[DFT-r2SCAN] orthorhombic Cu2CdGeS4: electron effective mass along c = 0.16 m_e, electron effective mass along the a axis = 0.18 m_e, conduction-band effective mass along b = 0.18 m_e
[r²SCAN+rVV10] PdTe2O5 (No. 15): tellurium electric field gradient (Vzz) = -49.8 ×10²¹ V/m², (Vxx − Vyy)/Vzz at the Te site = 0.28
[DFT-r2SCAN] Ti2MnRh (No. 123): shear modulus G = 99.6 GPa, tensile modulus = 257 GPa, Poisson coefficient = 0.29, volumetric mass density = 7.65 g/cm^3, bulk modulus of elasticity = 206 GPa, elastic anisotropy (universal index) = 0.42
[DFT-HSE06] Fr2ThF6 (No. 189): calculated direct gap Eg^dir = 8.21 eV, calculated Eg (with SOC) = 7.82 eV, calculated smallest same-k valence-to-conduction gap with SOC = 7.82 eV
[DFT-r2SCAN] Ca3Y3ScS8 (No. 166): incompressibility = 69 GPa
[DFT-r2SCAN] FeCr2Se4 (C2/m): hydrostatic pressure coefficient of the energy gap = -33.2 meV/GPa, calculated band gap volume deformation potential = 2.13 eV, calculated V(∂Eg^dir/∂V) = 0.53 eV, d ln μ/d ln V of the magnetic moment μ = 0.33, bulk modulus of elasticity = 64.3 GPa
[DFT-r2SCAN] D88 Ti5Si3: single-crystal elastic constant C11 = 301 GPa, single-crystal elastic constant C12 = 116 GPa, single-crystal elastic constant C13 = 54.8 GPa, single-crystal elastic constant C33 = 285 GPa, single-crystal elastic constant C44 = 102 GPa; vs experiment: C11 285 GPa (hexagonal Ti5Si3, 298 K), C12 106 GPa (single crystal, rectangular parallelepiped resonance), C13 53 GPa, C33 268 GPa (hexagonal Ti5Si3, 298 K), C44 93 GPa (hexagonal Ti5Si3, 298 K)
[r²SCAN+U] Sr2Pb2Cu3CmO8 (No. 10): ΔE_hull = 11 meV atom⁻¹, volumetric mass density = 8.18 g/cm^3, M_tot = 0.00 μB per formula unit, energy of formation including the spin-orbit interaction = -1.898 eV atom⁻¹
[DFT-r2SCAN] Ni5Ge (No. 67): mean Ni Bader volume = 10.6 Å³, mean Ge Bader volume = 12.4 Å³
[DFT-r2SCAN] Sc3Zn4Ge2 (No. 189): avg. Bader charge (Sc) = 1.49 e, avg. Bader charge (Zn) = -0.36 e, avg. Bader charge (Ge) = -1.51 e
[DFT-r2SCAN] CuAgGa (C2/m): mean atomic volume = 15.0 A^3/atom
[DFT-r2SCAN] half-Heusler LiInSn (F-43m): shear modulus G = 24.4 GPa, tensile modulus = 60.8 GPa, Poisson coefficient = 0.25, volumetric mass density = 5.28 g/cm^3, bulk modulus of elasticity = 40.2 GPa, elastic anisotropy (universal index) = 0.70